DFT results

In experiments on Au (Fm-3m), the Young's modulus is 78.5 GPa (300 K) and the transverse speed of sound is 1200 m/s, or 1.2 km/s (293 K, hard drawn). In experiments on Au (fcc, Fm-3m), the shear modulus is 28 GPa (293 K) and the longitudinal speed of sound is 3281 m/s, or 3.281 km/s (293 K). In experiments on Au (phase not stated), the Poisson's ratio is 0.42 (298 K, 99.8% purity).
Task: estimate the EAM (force field) result for hcp gold.
Answer: shear modulus (Hill average) 24.66 GPa, Young's modulus (Hill average) 70.49 GPa, energy relative to the fcc structure 1.05 meV/atom, Poisson's ratio (Hill average) 0.429, longitudinal speed of sound in a polycrystal 3.210 km/s and transverse speed of sound in a polycrystal 1.131 km/s

Experiment gives PbCl2 (Pnma) a band gap of 4.86 eV (probably a direct gap, at an unstated temperature, from optical spectra, on microcrystals embedded in NaCl).
Task: estimate the HSE06@PBE result for orthorhombic lead chloride (+2.4% biaxial strain in the (010) plane) (remark: doubtful: the k-points may have missed a band edge, or a crossing of bands).
Answer: computed smallest direct gap 5.009 eV

Q: What does DFT-r2SCAN give for Al₂ScLaO₆ (space group #164)?
A: The hole mass (harmonic mean over directions) is 1.740 m_e.

Task: estimate the DFT-PBE result for hexagonal close-packed sodium (remark: doubtful).
Answer: mean Fermi velocity 10.66 10⁵ m/s

Q: What does optB88-vdW give for V3CB2 (space group Amm2)?
A: The volume is 9.9 Å³/atom.

Q: What does DFT-PBEsol give for AuGaSeTe (space group R3m) (+1% biaxial strain in the (0001) plane)?
A: The volume is 27.5 Å³/atom.

Q: What does r2SCAN+SOC give for Li₇SbO₆ (space group #146)?
A: The computed smallest direct gap is 4.687 eV.

Measurements on KZnF3 (Pm-3m) find a = 4.054 Å and a density of 4.02 g/cm³ (perovskite).
Task: estimate the DFT-PBEsol result for perovskite KZnF3 (space group Pm-3m).
Answer: lattice constant a 4.052 Å, density 4.030 g/cm³ and mean distance to the nearest neighbour 2.194 Å

Task: estimate the GW (G0W0 from PBE) result for AlGa₂Sc₃N₆ (space group #156).
Answer: computed band gap 3.46 eV

Measurements on unstrained Mo5Si3 (I4/mcm) find a volume of 14.17 Å³/atom (diffraction).
Task: estimate the MACE-MPA-0 (machine-learned potential) result for D88 pentamolybdenum trisilicide (-2% uniaxial strain along [0001]).
Answer: volume 14.3 Å³/atom

In the lab, unstrained HfO2 (phase not stated) shows a static permittivity of 25 (298 K).
Task: estimate the DFT-PBEsol result for rutile hafnium oxide (+3% uniaxial strain along [110], other dimensions held).
Answer: static dielectric constant 32.8

Q: What does revPBE give for HgCdSSe (space group #160) (-3% biaxial strain in the (0001) plane)?
A: The lowest optical phonon at the zone centre (negative if imaginary) is 20.27 cm⁻¹.

Task: estimate the AM05 result for NbTaP₂ (space group #7) (+1.5% biaxial strain in the (001) plane).
Answer: computed band gap 0.00 eV

Experimentally, PbSnO3 (Fd-3m) at ambient pressure has a band gap of 2.8 eV (powder, UV-vis diffuse reflectance).
Q: What does DFT (LDA) give for cubic perovskite lead metastannate (space group #221) (at 7.5 GPa)?
A: The computed smallest direct gap is 2.953 eV.

Task: estimate the DFT-PBEsol result for OsSbSe (space group #14) (+1.6% biaxial strain in the (001) plane).
Answer: longest distance from Se to its first shell of neighbours 2.772 Å and strain normal to the (001) plane -0.831 %

Task: estimate the LAK result for LaNiGa2 (space group Cmmm) (at 12 GPa).
Answer: density of states within about 0.2 eV of the Fermi level 0.602 states/eV per atom

Task: estimate the DFT (LDA) result for Sn₂SSe₃ (space group #156).
Answer: volume 23.7 Å³/atom

Q: What does DFT-PBEsol give for Nb₃HfSi₄ (space group #59)?
A: The volume is 15.9 Å³/atom.

Q: What does DFT-PBE give for TaRuBa₂O₆ (space group #123) (remark: doubtful: it includes the strain energy of another functional's geometry)?
A: The formation energy is -2.41 eV/atom.

Measurements on MnAuSb (F-43m) find a volume of 21.58 Å³/atom (diffraction).
Q: What does DFT-PBEsol give for MnAuSb (space group #119)?
A: The volume is 21.5 Å³/atom.

Q: What does DFT-PBEsol give for TaScSrBaO₆ (space group #131)?
A: The density is 6.785 g/cm³, the mean distance to the nearest neighbour is 2.166 Å, the lattice constant a is 5.743 Å and the lattice constant c is 8.116 Å.

Q: What does DFT-r2SCAN give for Nb₂Hf₃CN₄ (space group #166) (remark: doubtful: it includes the strain energy of another functional's geometry)?
A: The formation energy is -1.50 eV/atom.

Q: What does DFT-PBEsol give for VBiCa₂O₆ (space group #87)?
A: The computed band gap is 0.67 eV.

Measurements on NaTaO3 (orthorhombic, Pnma) find a band gap of 4.1 eV (direct).
Q: What does DFT-HSE06 give for sodium tantalate (space group #161)?
A: The computed band gap is 4.15 eV.